First-principles data

crystal & space group & method & computed band gap [eV] & observed \\
\hline
NaZn2GaSe4 & I-42m & HSE06 & 2.43 & - \\
Li2UGeTe4 & P2/m & HSE06 & 1.01 & - \\
ZrPdPtAl & F-43m & r²SCAN & 0.00 & - \\
Li3Ce2NpS6 & C2/m & HSE06 & 2.00 & - \\
spinel cadmium gallium oxide & Fd-3m & HSE06 & 3.40 & band gap = 3.5 eV (powder, diffuse reflectance) \\
CaBi(BF4)F6 & P2_1/c & HSE06 & 5.11 & - \\
Rb3Tl3ZnCl8 & R-3m & r2SCAN+rVV10 & 4.05 & - \\
LiMgInMo3O12 & P-1 & HSE06 & 4.78 & - \\
Na2HgI4 & Fd-3m & HSE06 & 2.24 & - \\
La5InS4 & I4/m & r2SCAN+rVV10 & 0.00 & - \\
K3V2Br2F5 & I4/mmm & HSE06 & 4.29 & - \\
Rh3TlSnS2 & R-3m & HSE06 & 0.38 & - \\